Crystal, Symmetry, System, Method, Result, experiment
tetragonal Ca4ZnO5, "I4/mmm, no. 139", -, DFT-PBE, a-axis lattice constant 3.384 Å; unit cell dimension c 23.49 Å; density ρ 3.774 g/cm^3; average nearest-neighbor distance 2.274 Å; minimum first-shell coordination distance d_min of Zn 2.182 Å; longest Zn bond length in the first coordination shell 2.393 Å, -
tetragonal NiSi3P4, "I-42m, no. 121", uniaxial strain ∥ [110]: +4.5%, DFT (LDA), a-axis lattice constant 5.251 Å; unit cell dimension c 10.09 Å; density ρ 3.189 g/cm^3; average nearest-neighbor distance 2.188 Å; minimum first-shell coordination distance d_min of Ni 2.139 Å; longest Ni bond length in the first coordination shell 2.150 Å, "unstrained NiSi3P4 (I-42m): a = 5.16, c = 10.35 Å"
monoclinic MgZnO2, "Pm, no. 6", -, DFT (r2SCAN), a-axis lattice constant 4.542 Å; b-axis length 3.230 Å; unit cell dimension c 9.666 Å; density ρ 4.274 g/cm^3; average nearest-neighbor distance 1.966 Å; conventional unit cell angle β 90.00 degrees, -
hexagonal Ba3PbNb2O9, "P63/mmc, no. 194", under biaxial strain of -0.5% in the (0001) plane, DFT-PBEsol, a-axis lattice constant 5.935 Å; unit cell dimension c 16.17 Å; density ρ 6.387 g/cm^3; average nearest-neighbor distance 2.151 Å; minimum first-shell coordination distance d_min of O 1.876 Å; longest O bond length in the first coordination shell 2.147 Å, -
orthorhombic Ag5CuSn2, "Pmm2, no. 25", -, DFT-PBEsol, a-axis lattice constant 4.712 Å; b-axis length 5.822 Å; unit cell dimension c 5.100 Å; density ρ 9.974 g/cm^3; average nearest-neighbor distance 2.865 Å; minimum first-shell coordination distance d_min of Sn 2.868 Å, -
monoclinic Bi3SbTe6, "Pm, no. 6", under biaxial strain of +1.5% in the (001) plane, PBE+D3(BJ), a-axis lattice constant 7.665 Å; b-axis length 4.421 Å; unit cell dimension c 10.24 Å; density ρ 7.478 g/cm^3; average nearest-neighbor distance 3.079 Å; minimum first-shell coordination distance d_min of Bi 3.058 Å, -
tetragonal cadmium(II) fluoride, "P42/mnm, no. 136", -, DFT-PBEsol, a-axis lattice constant 5.120 Å; unit cell dimension c 3.516 Å; density ρ 5.419 g/cm^3; average nearest-neighbor distance 2.223 Å; minimum first-shell coordination distance d_min of Cd 2.223 Å; longest Cd bond length in the first coordination shell 2.246 Å, "CdF2 (Fm-3m): density = 6.382 g/cm³ (293 K, given as specific gravity)"
Bi5Sb3, R3m, at 3 GPa, DFT (r2SCAN), a-axis lattice constant 8.835 Å; unit cell dimension c 11.46 Å; density ρ 9.068 g/cm^3; average nearest-neighbor distance 2.984 Å; minimum first-shell coordination distance d_min of Sb 2.977 Å; longest Sb bond length in the first coordination shell 2.982 Å, -
monoclinic NbMoGe2Si2, "Pm, no. 6", under biaxial strain of +1.5% in the (001) plane, DFT (r2SCAN), a-axis lattice constant 6.395 Å; b-axis length 3.442 Å; unit cell dimension c 8.661 Å; density ρ 6.801 g/cm^3; average nearest-neighbor distance 2.577 Å; minimum first-shell coordination distance d_min of Mo 2.548 Å, -
NiPd3Ge4, Pm, +1.2% biaxial strain in the (001) plane, DFT-PBEsol, a-axis lattice constant 5.687 Å; b-axis length 3.586 Å; unit cell dimension c 6.014 Å; density ρ 9.049 g/cm^3; average nearest-neighbor distance 2.444 Å; minimum first-shell coordination distance d_min of Pd 2.425 Å, -
Pb2SbVO6, Amm2, -1% uniaxial strain along [010], DFT-PBEsol, a-axis lattice constant 8.090 Å; b-axis length 5.570 Å; unit cell dimension c 5.695 Å; density ρ 8.841 g/cm^3; average nearest-neighbor distance 2.066 Å; minimum first-shell coordination distance d_min of O 1.929 Å, -
Ge4STe3, Pm, +0.75% biaxial strain in the (001) plane, rev-vdW-DF2, a-axis lattice constant 4.351 Å; b-axis length 4.147 Å; unit cell dimension c 11.93 Å; density ρ 5.457 g/cm^3; average nearest-neighbor distance 2.715 Å; minimum first-shell coordination distance d_min of Ge 2.493 Å, -
monoclinic Ta3NbO10, "Cm, no. 8", under biaxial strain of -1.5% in the (100) plane, DFT-PBEsol, a-axis lattice constant 7.718 Å; b-axis length 7.608 Å; unit cell dimension c 6.685 Å; density ρ 6.926 g/cm^3; average nearest-neighbor distance 1.910 Å; minimum first-shell coordination distance d_min of Nb 1.871 Å, -
Ge2C3, R3m, at 2 GPa, rVV10, a-axis lattice constant 2.907 Å; unit cell dimension c 46.67 Å; density ρ 5.288 g/cm^3; average nearest-neighbor distance 1.800 Å; minimum first-shell coordination distance d_min of Ge 1.869 Å; longest Ge bond length in the first coordination shell 2.546 Å, -
GaB5N3As3, P3m1, at 4.5 GPa, r²SCAN+rVV10, a-axis lattice constant 2.848 Å; unit cell dimension c 17.72 Å; density ρ 5.211 g/cm^3; average nearest-neighbor distance 1.774 Å; average first-shell bond length around the As site 1.954 Å, -
MnS, I-4m2, -1% biaxial strain in the (001) plane, DFT-PBE, a-axis lattice constant 3.878 Å; unit cell dimension c 5.457 Å; density ρ 3.520 g/cm^3; average nearest-neighbor distance 2.371 Å; minimum first-shell coordination distance d_min of S 2.371 Å; longest S bond length in the first coordination shell 2.371 Å, unstrained MnS (cubic): density = 3.99 g/cm³ (298 K)
MgI2O6, P3, -0.8% biaxial strain in the (0001) plane, PBE+D3(BJ), a-axis lattice constant 5.543 Å; unit cell dimension c 4.756 Å; density ρ 4.910 g/cm^3; average nearest-neighbor distance 1.867 Å; minimum first-shell coordination distance d_min of O 1.837 Å; longest O bond length in the first coordination shell 2.076 Å, -
orthorhombic Sr4MnTaO8, "Cmmm, no. 65", -, PBE+U, a-axis lattice constant 5.723 Å; b-axis length 12.52 Å; unit cell dimension c 5.712 Å, -
tetragonal KNi2Se2, "I4/mmm, no. 139", under biaxial strain of -2% in the (001) plane, DFT-PBEsol, a-axis lattice constant 3.795 Å; unit cell dimension c 13.19 Å; density ρ 5.497 g/cm^3; average nearest-neighbor distance 2.532 Å; minimum first-shell coordination distance d_min of Ni 2.339 Å; longest Ni bond length in the first coordination shell 2.339 Å, "unstrained KNi2Se2 (I4/mmm): a = 3.909, c = 13.412 Å (300 K, diffraction)"
Cs3CoBr5, I4/mcm, +1% biaxial strain in the (001) plane, DFT-PBE, a-axis lattice constant 9.992 Å; unit cell dimension c 15.14 Å; density ρ 3.766 g/cm^3; average nearest-neighbor distance 2.982 Å; minimum first-shell coordination distance d_min of Co 2.400 Å; longest Co bond length in the first coordination shell 2.400 Å, "unstrained Cs3CoBr5 (tetragonal, I4/mcm): a = 9.62, c = 15.16 Å"
orthorhombic CdMnTa2O7, "Ima2, no. 46", -, PBE+U, a-axis lattice constant 7.408 Å; b-axis length 10.45 Å; unit cell dimension c 7.409 Å, -
2H-tungsten(IV) selenide, "P63/mmc, no. 194", under biaxial strain of -2.4% in the (0001) plane, PBE+D3(BJ), a-axis lattice constant 3.200 Å; unit cell dimension c 12.91 Å; density ρ 9.913 g/cm^3; average nearest-neighbor distance 2.521 Å; minimum first-shell coordination distance d_min of W 2.521 Å; longest W bond length in the first coordination shell 2.521 Å, "unstrained WSe2 (P63/mmc): a = 3.3 Å; unstrained WSe2 (hexagonal, P63/mmc): density = 9 g/cm³"
tetragonal Sr2TiPbO6, "I4/m, no. 87", -, DFT-PBEsol, a-axis lattice constant 5.659 Å; unit cell dimension c 8.227 Å; density ρ 6.634 g/cm^3; average nearest-neighbor distance 2.099 Å, -
monoclinic AuCuPb4Sn4, "C2, no. 5", under biaxial strain of +2% in the (001) plane, DFT-PBE, a-axis lattice constant 6.964 Å; b-axis length 12.16 Å; unit cell dimension c 6.610 Å; density ρ 9.280 g/cm^3; average nearest-neighbor distance 2.874 Å; minimum first-shell coordination distance d_min of Sn 2.760 Å, -
P4S3Se3, Cm, +1.2% biaxial strain in the (001) plane, PBE+D3(BJ), a-axis lattice constant 12.95 Å; b-axis length 3.522 Å; unit cell dimension c 8.854 Å; density ρ 3.760 g/cm^3; average nearest-neighbor distance 2.314 Å; minimum first-shell coordination distance d_min of Se 2.318 Å, -
rhombohedral CoNi3Si4, "R3, no. 146", under biaxial strain of -2% in the (0001) plane, DFT-PBE, a-axis lattice constant 6.234 Å; unit cell dimension c 7.876 Å; density ρ 6.528 g/cm^3; average nearest-neighbor distance 2.338 Å; minimum first-shell coordination distance d_min of Co 2.354 Å; longest Co bond length in the first coordination shell 2.426 Å, -
In3GaSe4, I422, +2.4% biaxial strain in the (110) plane, DFT-PBEsol, a-axis lattice constant 7.818 Å; unit cell dimension c 6.853 Å; density ρ 5.793 g/cm^3; average nearest-neighbor distance 2.797 Å; minimum first-shell coordination distance d_min of Se 2.624 Å; longest Se bond length in the first coordination shell 2.634 Å, -
rhombohedral SnSi7C8, "R3m, no. 160", -, DFT-PBE, a-axis lattice constant 3.156 Å; unit cell dimension c 62.23 Å; density ρ 3.818 g/cm^3; average nearest-neighbor distance 1.903 Å; minimum first-shell coordination distance d_min of Sn 2.057 Å; longest Sn bond length in the first coordination shell 2.212 Å, -
rhombohedral In2PSb, "R3m, no. 160", at 4 GPa, DFT-PBE, a-axis lattice constant 4.331 Å; unit cell dimension c 21.40 Å; density ρ 5.480 g/cm^3; average nearest-neighbor distance 2.595 Å; minimum first-shell coordination distance d_min of P 2.524 Å; longest P bond length in the first coordination shell 2.602 Å, -
trigonal tellurium, -, -, DFT-PBE, a-axis lattice constant 4.516 Å; unit cell dimension c 5.954 Å; density ρ 6.045 g/cm^3; average nearest-neighbor distance 2.891 Å, "a = 4.45, c = 5.9 Å (hexagonal), density = 6.24 g/cm³ (hexagonal (trigonal symmetry), 298 K)"
trigonal Pb3GeSn2, "P3m1, no. 156", at 2 GPa, DFT (r2SCAN), a-axis lattice constant 4.579 Å; unit cell dimension c 11.45 Å; density ρ 7.444 g/cm^3; average nearest-neighbor distance 2.771 Å; minimum first-shell coordination distance d_min of Sn 2.634 Å; longest Sn bond length in the first coordination shell 2.869 Å, -
CuTaS3, Pnma, +0.5% biaxial strain in the (001) plane, DFT (r2SCAN), a-axis lattice constant 9.600 Å; b-axis length 3.531 Å; unit cell dimension c 11.82 Å; density ρ 5.649 g/cm^3; average nearest-neighbor distance 2.278 Å; minimum first-shell coordination distance d_min of S 2.270 Å, "CuTaS3 (Pnma): a = 9.49, b = 3.53, c = 11.82 Å (diffraction, on the paper's own axes)"